Simulation summary

crystal	symmetry	case	functional	calculated band gap Eg [eV]	observed
Rh3 Sb1 Zn2	P3̄m1, no. 164	uniaxial [112̄0] strain of +2%	DFT-PBEsol	0.00	-
Ba1 La2 Mg3	P4/mmm, no. 123	uniaxial [110] strain of -3%	OFR2	0.00	-
Al1 Cu2 Sc1 Se4	I4̄2m, no. 121	-	evGW@r2SCAN	2.66	-
Al1 As2 In2 Sb1	I4̄m2, no. 119	at 1.5 GPa	r2SCAN0	1.75	-
Hg3 La2 Sr1	P4/mmm, no. 123	+1.5% shear deformation between [100] and [001]	hybrid DFT (HSE06)	0.00	-
Cs1 F6 Na1 Se1	P312, no. 149	+2% equibiaxial strain in (0001)	DD-r2SCANH	8.56	-
Al4 As4 In1 P1	Cm, no. 8	-	DFT (LDA)	1.27	-
Bi2 O6 Sr1	P3̄1m, no. 162	at 9 GPa	hybrid DFT (HSE06)	2.97	Bi2 O6 Sr1 (P-31m) at ambient pressure: optical gap 2.0 eV (diffuse reflectance)
As2 In3 P2 Sb1	Amm2, no. 38	same cell size and shape as In₃GaP₂As₂	AM05	0.00	-
Mg1 Rb2 Sb2 Sr1	P4̄m2, no. 115	same cell size and shape as Rb₂CaMgSb₂	DFT (r2SCAN)	1.58	-
Ti2VSn	P4/mmm	on the lattice of Ti2TaSn	hybrid DFT (HSE06)	0.00	-
Ba1 Cu2 F2 S2 Sr1	P4mm, no. 99	+2.4% shear deformation between [110] and [001]	DD-r2SCANH	3.49	-
Cd1 Hg1 Se4 Zn2	Cm, no. 8	uniaxial [100] strain of +2%, laterally clamped	hybrid DFT (HSE06)	1.20	-
Ti2GaN	P63/mmc	-	DFT (r2SCAN)	0.00	-
La1 Ni2 P2	I4/mmm, no. 139	+2% equibiaxial strain in (001)	HSEsol+SOC	0.00	unstrained La1 Ni2 P2 (I4/mmm): band gap 0 eV (a metal, no gap)
Ga1 Sc3 Se4 Te2	C2, no. 5	-	HSE12s	0.67	-
Fe2 Ir1 Ru1 Si4 Sr2	C222, no. 21	-	hybrid DFT (HSE06)	0.00	-
diniobium carbide	P4₂/mnm, no. 136	-	hybrid DFT (HSE06)	0.00	NbC0.5 (alloy, orthorhombic): band gap 0 eV (a metal, no gap)
Nb5 Ti1	P6̄m2, no. 187	-	DFT-PBEsol	0.00	-
ZrAu2CuZn2	C2/m	-	HSEsol	0.00	-
Br1 F2 Rb1	R3̄m, no. 166	-	hybrid DFT (HSE06)	4.63	-
Ge2 O7 Sc1 Y1	C2, no. 5	-	GW (G₀W₀@r2SCAN)	6.57	-
Sr2F2ClBr	P4mm	-	hybrid DFT (HSE06)	6.90	-
PbSi4C5	P3m1	-	TPSSh	0.60	-